[r2SCAN+rVV10] germanium monosulfide (space group Cmcm, no. 63): atomic volume = 23.9 Å3/atom [expt.: GeS (Pnma): volume = 20.48 Å³/atom (diffraction)]
[GGA-PBEsol] AlCuCa (space group I4/mmm, no. 139): transverse sound velocity vt of the polycrystalline aggregate = 3.144 km s⁻¹, θD from the mean sound velocity = 375.7 K
[RS-DDH+SOC] Al2BiLaO6 (space group Imm2, no. 44) (remark: doubtful: the result may owe much to the strain of another method's geometry): calculated smallest valence-to-conduction band gap at the same k-point = 4.769 eV
[PET-OMat-S (machine-learned potential)] AlIn3P3Sb (space group R3m, no. 160) (remark: without LO-TO splitting): ω_max(Γ) = 335 cm^-1
[GGA-PBEsol] SbSO (space group I4/mmm, no. 139), ε_[110] = -1%, uniaxial: mean density of states in a window of roughly ±0.2 eV centred on EF = 0.094 states/eV per atom, strain energy = 1.013 meV atom⁻¹, σ_uniaxial (tensile > 0) = -1.974 GPa
[optB88-vdW] Sc3C2 (space group P-3m1): lowest zone-center optical phonon frequency (negative if imaginary) = 140.8 cm^-1
[GGA-PBEsol] Al3IrHf3Si2 (space group P-62m, no. 189): calculated energy band gap = 0.00 eV
[OFR2] Ba2Ag3In (space group Cm) (remark: doubtful: it includes the strain energy of another functional's geometry): E_form = -0.31 eV/atom
[r²SCAN] copper tantalum nitride (space group P4/mmm, no. 123): calculated density = 11.28 g/cm³, mean distance to the closest neighbouring atom = 2.090 angstrom, lattice parameter a = 3.098 angstrom, lattice parameter c = 4.180 angstrom, mean distance between the copper site and the 6 closest atoms = 2.157 angstrom
[LDA] CaMgRh2N2 (space group Fmmm): mean density of states in a window of roughly ±0.4 eV centred on EF = 0.401 states/eV per atom
[LDA] Zn2Si (space group Fm-3m, no. 225), (001) in-plane biaxial strain of -2%: mean density of states in a window of roughly ±0.2 eV centred on EF = 0.220 states/eV per atom, average Fermi velocity = 9.980 10⁵ m/s, strain energy = 3.800 meV atom⁻¹, mean in-plane stress σ∥ (positive = tensile) = -1.894 GPa
[r²SCAN] Mg5Ti3 (space group Pmmm, no. 47), lattice parameters set to Ti3In5 values: mean density of states in a window of roughly ±0.2 eV centred on EF = 0.629 states/eV per atom, DOS spin polarization near EF = -1.66 %, largest on-site spin moment = 1.156 μB
[r²SCAN] CaMgRa2Se4 (space group P2/m, no. 10): E_form = -1.95 eV/atom
[r²SCAN] RhTaO4 (space group I41md): atomic volume = 11.2 Å3/atom
[r²SCAN] Mo3CrNb2 (space group R-3m, no. 166): mean density of states in a window of roughly ±0.4 eV centred on EF = 1.023 states/eV per atom, highest Γ-point phonon frequency of the simulation cell = 365.8 cm^-1, mixing energy relative to NbCr2 and NbMo2 in the Fd-3m structure = 17.82 meV atom⁻¹
[GGA-PBEsol] AlInSc2N4 (space group R3m, no. 160): C13 = 99.17 GPa, C33 = 439.2 GPa, C44 = 120.8 GPa, VRH Poisson's ratio = 0.238, polycrystalline longitudinal elastic wave velocity vl = 8.428 km s⁻¹, transverse sound velocity vt of the polycrystalline aggregate = 4.943 km s⁻¹
[r²SCAN] CsCl-type CuPd, (111) in-plane biaxial strain of -1% (remark: without LO-TO splitting): ω_max(Γ) = 225 cm^-1
[r2SCAN+rVV10] GaSiIO6 (space group P312, no. 149): calculated smallest valence-to-conduction band gap at the same k-point = 2.012 eV
[MS0] YCsSe2 (space group P-3m1, no. 164): E_form = -1.88 eV/atom
[rVV10] FeAs2O (space group Pmc2_1, no. 26): atomic volume = 19.4 Å3/atom
[HSE06] VBa2O4 (space group I4/mmm, no. 139), ε_biax = +3% in the (100) plane, all other strains zero: net magnetic moment μ = 0.14 μB/atom
[HSE06] CdMn4Nb (space group F-43m, no. 216): net magnetic moment μ = 2.19 μB/atom
[PET-OMat-S (machine-learned potential)] CsPN2 (space group Fd-3m): bulk elastic modulus = 167 GPa
[PET-OMAD-S (machine-learned potential)] Pb2Ba2SbSe2Br (space group I4/mmm, no. 139): atomic volume = 34.7 Å3/atom